{"formula": "CsTaF6 (cesium hexafluorotantalate(V))", "sg": "No. 166", "case": "lattice fixed to that of RbTaF6", "xc": "HSE06+BSE", "median optical transition energy [eV]": 12.55}
{"formula": "CaCd2AsSb", "sg": "No. 156", "xc": "DFT-HSE06", "calculated E_g^dir [eV]": 0.453}
{"formula": "Al5AsSe4", "sg": "No. 71", "xc": "DFT-HSE06", "calculated bandgap [eV]": 0.00}
{"formula": "Cs4Ag4Tl4BiSb3", "sg": "No. 160", "xc": "PET-OMat-S (machine-learned potential)", "formation energy from the elements [eV/atom]": -0.23}
{"formula": "Sc2O3", "sg": "C2/m", "case": "+1.2% shear strain between [001] and [010]", "experimental value": "unstrained Sc2O3 (Ia-3): band gap 5.9 eV (single crystal)", "xc": "DFT-HSE06", "calculated bandgap [eV]": 5.51}
{"formula": "MgZr2Mo", "sg": "No. 123", "case": "[001] axis strained uniaxially by +2.25%", "xc": "PBEsol+DMFT", "maximum dynamically screened moment of a d shell in the paramagnetic state [μB]": 0.130, "maximum short-time (τ = 0) d-shell moment [μB]": 1.722, "quasiparticle mass enhancement": 1.041}
{"formula": "Mn2Au3", "sg": "I4/mmm", "xc": "DFT-PBEsol", "a [angstrom]": 3.313, "density ρ [g/cm^3]": 14.65, "mean nearest-neighbour (NN) spacing [angstrom]": 2.714, "shortest Mn nearest-neighbour distance [angstrom]": 2.698, "largest Mn–ligand distance in the first coordination shell [angstrom]": 3.313}
{"formula": "Nb3MnFe2", "sg": "No. 123", "xc": "SevenNet-l3i5 (machine-learned potential)", "formation energy from the elements [eV/atom]": -0.13}
{"formula": "CaTcF6", "sg": "No. 148", "case": "(0001) plane strained biaxially by -3%, remaining dimensions unchanged", "xc": "PET-MAD-S 1.6 (machine-learned potential)", "strain energy [meV atom⁻¹]": 2.855, "average in-plane stress (tensile positive) [GPa]": -0.202}
{"formula": "LaPd4Ga", "sg": "No. 65", "xc": "PET-OMat-S (machine-learned potential)", "cell volume per atom [Å^3/atom]": 18.6}
{"formula": "Zr4C2TeSe", "sg": "No. 187", "xc": "DFT-PBEsol", "lowest zone-centre optic mode frequency (negative when imaginary) [1/cm]": 97.59}
{"formula": "Ba2YNbO6 (BYNO)", "sg": "No. 225", "experimental value": "highest zone-centre phonon 806 cm⁻¹ (powder, Raman)", "xc": "AM05", "remark": "without LO-TO splitting", "highest-frequency Γ mode without LO–TO splitting [1/cm]": 797}
{"formula": "Th3P4-type La3S4", "xc": "DFT-r2SCAN", "mean density of states in a window of roughly ±0.4 eV centred on E_F [states/eV per atom]": 0.642}
{"formula": "Au6NiBi", "sg": "P4/mmm", "case": "on the lattice of Pd6NiBi", "xc": "DFT-HSE06", "elastic constant C33 [GPa]": 288.6, "elastic constant C44 [GPa]": 52.39, "Poisson's ratio ν_H in the Hill approximation": 0.430, "polycrystalline longitudinal sound velocity [km/s]": 4.028, "speed of sound (shear waves, polycrystal) [km/s]": 1.407, "Debye temperature from elastic wave velocities [K]": 190.0}
{"formula": "Mo3CrN4", "sg": "No. 166", "xc": "PBEsol+DMFT", "maximum dynamically screened moment of a d shell in the paramagnetic state [μB]": 2.658, "maximum short-time (τ = 0) d-shell moment [μB]": 2.918}
{"formula": "NbW3Ni4Ge4", "sg": "No. 6", "xc": "vdW-DF-C09", "mean density of states in a window of roughly ±0.4 eV centred on E_F [states/eV per atom]": 0.475}
{"formula": "sellaite (magnesium fluoride)", "experimental value": "band gap 12.4 eV (reflectance)", "xc": "DFT (LDA)", "calculated bandgap [eV]": 6.86}
{"formula": "Mn2IrCo2PdGa2", "sg": "No. 115", "case": "+2.4% equibiaxial strain in (001)", "xc": "DFT-PBEsol", "mean density of states in a window of roughly ±0.2 eV centred on E_F [states/eV per atom]": 0.421, "spin polarization near the Fermi level [%]": 52.08, "maximum local spin moment [μB]": 3.223, "strain energy [meV atom⁻¹]": 9.588, "average in-plane stress (tensile positive) [GPa]": 5.215}
{"formula": "Si2CGe", "sg": "No. 35", "case": "+3% [001] uniaxial strain, lateral dimensions fixed", "xc": "DFT-r2SCAN", "mean density of states in a window of roughly ±0.4 eV centred on E_F [states/eV per atom]": 0.044, "strain energy [meV atom⁻¹]": 8.974, "uniaxial stress (+ tensile, − compressive) [GPa]": 6.399}
{"formula": "Ag3P11", "sg": "No. 8", "case": "-1% equibiaxial strain in (100)", "xc": "DFT-PBEsol", "strong optical absorption onset E_onset at 10 μm⁻¹ [eV]": 1.621, "reflectance at 589 nm [%]": 43.46, "index of refraction n for 589 nm light": 4.501, "589 nm extinction coefficient": 1.257, "index of refraction n for 193 nm light": 1.627, "193 nm extinction coefficient": 2.313}
{"formula": "InTlCl6", "sg": "No. 148", "xc": "DFT-r2SCAN", "cell volume per atom [Å^3/atom]": 25.6}
{"formula": "CaAgSb", "sg": "No. 62", "experimental value": "volume 24.75 Å³/atom (diffraction)", "xc": "optB88-vdW", "cell volume per atom [Å^3/atom]": 25.0}
{"formula": "Ta3Ru3Pd2", "sg": "No. 47", "case": "-1.5% equibiaxial strain in (100)", "xc": "DFT-PBEsol", "cell volume per atom [Å^3/atom]": 14.8}
{"formula": "Hf2CrNi", "sg": "No. 123", "xc": "DFT-PBEsol", "mean density of states in a window of roughly ±0.2 eV centred on E_F [states/eV per atom]": 0.980, "mean carrier speed at the Fermi energy [10⁵ m/s]": 3.132, "spin polarization near the Fermi level [%]": -13.58, "Voigt–Reuss–Hill shear modulus [GPa]": 55.54, "polycrystalline Young's modulus (Hill) [GPa]": 148.7, "elastic constant C11 [GPa]": 239.9}